Compound	Symmetry	Case	Method	Remark	Result	lab value
ilmenite-type manganese metagermanate	R-3, #148	uniaxial strain ∥ [0001]: -3.6%	LDA	-	magnetic moment 0.00 μB per atom	-
monoclinic ordered Ga1.5Al0.5NP	Cm, #8	uniaxial strain ∥ [010]: -1.6%	r2SCAN	-	longest distance from P to its first shell of neighbours 2.344 Å; mean transverse strain 0.384 %	-
monoclinic ordered In0.25Ga0.5Al0.25P	Pm, #6	+1.5% isotropic strain within the (010) plane	CHGNet 0.3.0 (machine-learned potential)	-	energy relative to the unstrained cell 2.405 meV/atom; mean in-plane stress, positive in tension 1.247 GPa	-
trigonal Ga2BAl3N6	P31m, #157	+1% isotropic strain within the (0001) plane	HSE06@PBE	-	calculated smallest direct gap 4.580 eV	-
trigonal AgHgBrI	P3m1, #156	-	PBE+D3(BJ)	-	volume 29.5 Å³ per atom	-
Al2NP	P3m1	-2% biaxial strain in the (0001) plane	r2SCAN	-	energy relative to the unstrained cell 10.20 meV/atom; mean in-plane stress, positive in tension -5.550 GPa	-
Ga6N5P	P-6m2	-	LDA	doubtful: the gap is so narrow that the bands may be inverted	electron effective mass 0.15 electron masses	-
hexagonal SnCdSe2	P-6m2, #187	under 3 GPa	r2SCAN	-	calculated band gap 0.00 eV	-
ZrTa5C6	P-3m1	-1% uniaxial strain along [11-20]	PET-OMat-S (machine-learned potential)	-	energy relative to the unstrained cell 1.512 meV/atom; uniaxial stress, positive in tension -4.240 GPa	-
orthorhombic NbTa2N3	Imm2, #44	-	PBEsol	-	density of states within about 0.4 eV of the Fermi level 0.082 states/eV per atom	-
tungsten telluride	-	2D form	PBE	-	electron affinity 3.61 eV	-
orthorhombic CaSrSi	Pnma, #62	-1% isotropic strain within the (001) plane	PET-MAD-S 1.6 (machine-learned potential)	-	volume 29.9 Å³ per atom	unstrained CaSrSi (Pnma): volume 30.63 Å³/atom (diffraction)
trigonal Al3PAsSb	P3m1, #156	-	PBE	-	lattice constant a 4.113 Å; lattice constant c 10.11 Å; density 3.459 g/cm³; mean distance to the nearest neighbour 2.473 Å	-
orthorhombic Sn2Ag3Ni3	Amm2, #38	-	PBEsol	-	longest distance from Ni to its first shell of neighbours 3.070 Å	-
Ba	Fm-3m	-	PBEsol	-	volume 58.9 Å³ per atom	Ba (Im-3m): volume 62.50 Å³/atom (5 K, diffraction)
Nb3ZrO8	Cmmm	+3.6% biaxial strain in the (010) plane	r2SCAN	-	longest distance from Zr to its first shell of neighbours 2.242 Å; strain normal to the (010) plane -2.292 %	-
In2AlP3	P3m1	-	PBEsol	-	calculated band gap 1.17 eV	-
trigonal ordered Sn0.2Si0.8C	P3m1, #156	-	PBE	-	calculated band gap 0.63 eV	-
hexagonal cesium magnesium trichloride	P6_3/mmc, #194	-	PET-OMAD-S (machine-learned potential)	without LO-TO splitting	highest zone-center phonon 380 cm⁻¹	-
L12 FePd3	-	-	PBE	-	volume 14.7 Å³ per atom	-
trigonal ordered In0.5Al0.5P0.5As0.5	P3m1, #156	-	r2SCAN	-	volume 24.3 Å³ per atom	-
VNb2TaO8	Cmm2	-	SCAN	-	density of states within about 0.4 eV of the Fermi level 0.285 states/eV per atom; spin polarisation near the Fermi level 68.21 %; largest spin moment on one atom 2.315 μB	-
tetragonal BiNb	I4_1md, #109	+0.8% isotropic strain within the (001) plane	PBE	-	lattice constant a 3.885 Å; lattice constant c 12.42 Å; density 10.69 g/cm³; mean distance to the nearest neighbour 2.898 Å; shortest distance from Nb to its first shell of neighbours 2.898 Å; longest distance from Nb to its first shell of neighbours 2.909 Å	-
trigonal Pb5Ge11	P3m1, #156	-	PET-OMat-S (machine-learned potential)	-	lowest optical phonon at the zone centre (negative if imaginary) 18.09 cm⁻¹	-